DFT results

Q: What does WC give for HfTi3S2O6 [C2/m] (remark: doubtful: the cell and its end members may not have kept one structure)?
A: The energy of mixing from HfTi3O8 and HfTi3S8 in the Cmmm structure is 171.9 meV/atom.

Q: What does AM05 give for the (001) surface of Fe4Co [I4/mmm] (21.4 Å film) (remark: doubtful: it includes the strain energy of another functional's geometry)?
A: The surface energy is 3.3 J/m2.

Experimentally, the (10-10) surface of Ru (P63/mmc) has a work function of 4.6 eV (single crystal, (10-10) face, recommended from several methods).
Q: What does PBE give for a (10-10)-oriented surface of hexagonal close-packed elemental ruthenium (11.8-Å-thick slab)?
A: The work function is 4.8 eV.

Q: What does PW91 give for a (1 0 0)-oriented surface of potassium aluminium tetrafluoride [#119] (14.6-Å-thick slab)?
A: The calculated band gap is 6.1 eV.

Q: What does PET-OMat-S (machine-learned potential) give for the (11-20) surface of InGaP2 [P3m1] (4.0 Å film)?
A: The surface energy is 0.4 J/m2.

Task: estimate the r2SCAN result for the (11-20) surface of PtCoO2 [R-3m] (4.2 Å film).
Answer: work function 4.7 eV

Q: What does r2SCAN give for In3AsSb2 [#156] (remark: doubtful)?
A: The density of states within about 0.4 eV of the Fermi level is 0.033 states/eV per atom.

Q: What does EAM (force field) give for a (11-20)-oriented surface of CuFe [#166] (8.7-Å-thick slab)?
A: The surface energy is 1.7 J/m2.

Q: What does PET-OMAD-S (machine-learned potential) give for a Bi_Te center in Hg2STe [#160] (1 out of 7)?
A: The substitution energy is 1.0 eV.

Q: What does PBEsol give for ScGaAlN3 [#156] (remark: doubtful: it includes the strain energy of another functional's geometry)?
A: The formation energy is -1.2 eV/atom.

As measured, Mg0.5Zn0.5O (alloy) has a band gap of 4.5 eV (film).
Task: estimate the PBE result for a neutral O interstitial in MgZnO2 [R3m] (28-atom cell).
Answer: calculated widest gap near the Fermi level 1.888 eV and calculated gap between filled and empty levels 1.888 eV

Task: estimate the r2SCAN result for a V_Ta^× center in TaSTe [#119] (24 atoms per supercell) (remark: doubtful).
Answer: density of states within about 0.4 eV of the Fermi level 0.395 states/eV per atom

Q: What does LDA give for a (1 0 0)-oriented surface of Fe2Co5 [#12] (11.8-Å-thick slab)?
A: The density of states within about 0.2 eV of the Fermi level is 1.214 states/eV per atom, the spin polarisation near the Fermi level is -71.91 % and the largest spin moment on one atom is 2.950 μB.

Task: estimate the PBE result for a (100) film of ZrO2 (about 10 Å thick, with S for the outermost O).
Answer: calculated band gap 1.4 eV

Task: estimate the r2SCAN result for a V_O^× center in Hf2CO [#166] (28 atoms per supercell).
Answer: density of states within about 0.4 eV of the Fermi level 0.283 states/eV per atom

Q: What does PBE0@PBE give for GaSBr [Pmmn]?
A: The calculated band gap is 3.0 eV.

Q: What does PBEsol give for P substituting for Si (site 4 of 6) in Ge2Si3 [Cm] (1 in 18)?
A: The lattice constant a is 12.91 Å, the lattice constant b is 3.921 Å, the lattice constant c is 9.529 Å, the mean distance from the doped site to its 4 nearest neighbours is 2.370 Å and the change in volume per atom is -0.703 %.

As measured, ZnGeN2 (Pna21) has a band gap of 3.2 eV.
Task: estimate the HSE06@PBE result for zinc germanium dinitride [#14].
Answer: calculated band gap 3.0 eV

Measurements on unstrained GaN (wurtzite, P63mc) find a = 3.189, c = 5.186 Å (298 K).
Q: What does PBE give for wurtzite GaN [P63mc] (under +0.75% of biaxial strain in the (0001) plane)?
A: The lattice constant a is 3.243 Å and the lattice constant c is 5.225 Å.

Q: What does r2SCAN give for a Zn_Pd center in NiAs-type palladium monoantimonide (1 out of 16)?
A: The density of states within about 0.4 eV of the Fermi level is 0.419 states/eV per atom.

Experimentally, Sb2Se1.5Te1.5 (alloy) has an optical gap of 0.09 eV (optical properties).
Q: What does HSE06+D3(BJ) give for Sb4Se3Te3 [#1]?
A: The calculated band gap is 0.4 eV.

Q: What does LDA give for MgAg2Al [#225]?
A: The density of states within about 0.4 eV of the Fermi level is 0.243 states/eV per atom.

In experiments on CaTe (Fm-3m), the electron affinity is 3.53 eV (temperature dependence of conductivity and thermionic emission).
Q: What does WC give for the (001) surface of rock-salt CaTe [Fm-3m] (18.9 Å film)?
A: The electron affinity is 2.8 eV.

Task: estimate the PBE result for an ultrathin sheet of Nb2SnPtS8.
Answer: density of states within about 0.4 eV of the Fermi level 0.440 states/eV per atom